* In$_2$PSb (P3m1), +0.5% axial strain in the [0001] direction: LDA (remark: without LO-TO splitting) maximum zone-center phonon frequency (no LO-TO splitting) 300 cm^-1
* magnesium difluoride (P6$_2$22): PBEsol (remark: without LO-TO splitting) maximum zone-center phonon frequency (no LO-TO splitting) 634 cm^-1; vs expt.: MgF2 (rutile, P42/mnm): highest zone-centre phonon = 511.2 cm⁻¹ (single crystal, 300 K, Raman spectroscopy)
* HgCdSeTe (Pmm2): PBE+D3(BJ) (remark: without LO-TO splitting) maximum zone-center phonon frequency (no LO-TO splitting) 181 cm^-1
* Al$_2$AsSb (P$\bar{4}$m2), +2% axial strain in the [110] direction: PET-MAD-S 1.6 (machine-learned potential) (remark: without LO-TO splitting) maximum zone-center phonon frequency (no LO-TO splitting) 354 cm^-1
* PtSeTe (P3m1), at 1 GPa: PBE+D3(BJ) (remark: without LO-TO splitting) maximum zone-center phonon frequency (no LO-TO splitting) 191 cm^-1
* HfMg$_4$SiO$_8$ (F$\bar{4}$3m): MACE-MPA-0 (machine-learned potential) (remark: without LO-TO splitting) maximum zone-center phonon frequency (no LO-TO splitting) 786 cm^-1
* cubic vanadium(IV) carbide, ε$_{biax}$ = -1% in the (001) plane: GFN1-xTB (tight binding) (remark: without LO-TO splitting) maximum zone-center phonon frequency (no LO-TO splitting) 459 cm^-1
* Sn3SSeTe (P3m1): LDA (remark: without LO-TO splitting) maximum zone-center phonon frequency (no LO-TO splitting) 200 cm^-1
* tungsten monophosphide (P$\bar{6}$m2): r²SCAN (remark: without LO-TO splitting) maximum zone-center phonon frequency (no LO-TO splitting) 404 cm^-1
* B1 indium mononitride, -1.6% axial strain in the [001] direction: MACE-MPA-0 (machine-learned potential) (remark: without LO-TO splitting) maximum zone-center phonon frequency (no LO-TO splitting) 280 cm^-1; vs expt.: InN (F-43m): highest zone-centre phonon = 457 cm⁻¹ (film, Raman scattering)
* LaAg (Pm-3m): r²SCAN (remark: without LO-TO splitting) maximum zone-center phonon frequency (no LO-TO splitting) 96 cm^-1
* 3R graphite (carbon), ε$_{biax}$ = +0.75% in the (0001) plane: rev-vdW-DF2 (remark: without LO-TO splitting) maximum zone-center phonon frequency (no LO-TO splitting) 1509 cm^-1; vs expt.: unstrained C (diamond, Fd-3m): highest zone-centre phonon = 1332 cm⁻¹ (single crystal, T2g, Raman)